Simulation summary

## Heusler Cu₂InSc(110) slab (Fm3̄m), 8.9 Å film
GGA-PBE results
theoretical band gap: 0.00 eV

## CdI2-type HfSe₂, sheet, 5 layers
r2SCAN+rVV10 results
theoretical band gap: 0.68 eV
lab value: bulk HfSe2 (CdI2-type layered hexagonal, P-3m1): band gap = 1.22 eV (single crystal, 300 K, optical absorption)

## cubic CsCdCl3 (Pm-3m)
GGA-PBEsol results
theoretical band gap: 1.67 eV
lab value: CsCdCl3 (P63/mmc): optical gap = 4.75 eV (optical absorption)

## Mn3Si (Fm-3m), (110) surface, 8.0 Å film
r2SCAN meta-GGA results
theoretical band gap: 0.00 eV
lab value: bulk Mn3Si (Fm-3m): band gap = 0 eV (metallic, no gap)

## GeSiO4 (P-421m), (100) surface, 6.5 Å film
HSE06@PBE results
theoretical band gap: 4.88 eV

## monoclinic CGe₄Si₃Sn₂ (Cm)
HSE06 hybrid DFT results
remark: doubtful: the step to a band edge, which was taken from another method's bands, may not hold here
theoretical band gap: 0.00 eV

## orthorhombic OSn (Pmn2₁), sheet, 4 layers
HSE06 hybrid DFT results
theoretical band gap: 2.45 eV
lab value: OSn (P4/nmm): optical gap = 4.2 eV (nanostructure, 1 layer, electron energy-loss onset)

## monoclinic SSe₃Zr₂ (Cm), sheet, 3 layers
PBE0@PBE results
theoretical band gap: 2.03 eV

## monoclinic GeNi₂Si(010) slab (P2₁/m), 6.7 Å film
PW91 results
theoretical band gap: 0.00 eV

## orthorhombic MoTe₄W (Pmmn)
optB88-vdW results
theoretical band gap: 0.78 eV

## trigonal GaInSSe (P3m1)
PBE+D3 results
theoretical band gap: 0.63 eV

## fcc Ni(111) slab, 6.1 Å film
LDA (VWN) results
theoretical band gap: 0.00 eV
lab value: bulk Ni (Fm-3m): band gap = 0 eV (a metal, no gap)

## Ag₂O, (111) film, about 8 Å thick
revPBE results
theoretical band gap: 0.67 eV

## monoclinic NbO₄Y (P2/c)
GGA-PBE results
theoretical band gap: 3.42 eV
lab value: NbO4Y (C2/c): band gap = 4.4 eV (transmittance)

## triclinic As₄GeO₂Si₃ (P1)
HSE06 hybrid DFT results
theoretical band gap: 1.39 eV

## NiGe (Pmmn), (010) surface, 8.4 Å film
GGA-PBE results
theoretical band gap: 0.00 eV

## rhombohedral CdO₃P (R3)
HSE06@PBE results
theoretical band gap: 2.29 eV

## orthorhombic Ag₂S (Cmcm)
DFT-LDA results
theoretical band gap: 0.92 eV
lab value: Ag2S (monoclinic, P21/c): band gap = 1.0 eV

## cubic Au(001) slab (Fm3̄m), 10.4 Å film
GGA-PBEsol results
theoretical band gap: 0.00 eV
lab value: bulk Au (Fm-3m): band gap = 0 eV (a metal, no gap)

## orthorhombic PdPtS₂(110) slab (Pmm2), 6.0 Å film
GGA-PBEsol results
theoretical band gap: 0.00 eV

## SnSi2Ge3 (I-4m2), (100) surface, 4.1 Å film, hydrogen-capped
HSE06@PBE results
theoretical band gap: 2.12 eV

## tetragonal Al₂As₂InSb (I4̄m2)
GGA-PBEsol results
theoretical band gap: 0.62 eV

## tetragonal AgLi₂NbS₄ (P4̄2m)
GW (G₀W₀@PBE) results
theoretical band gap: 3.85 eV

## Br₃Ge₄I₅, sheet
HSE06 hybrid DFT results
theoretical band gap: 2.75 eV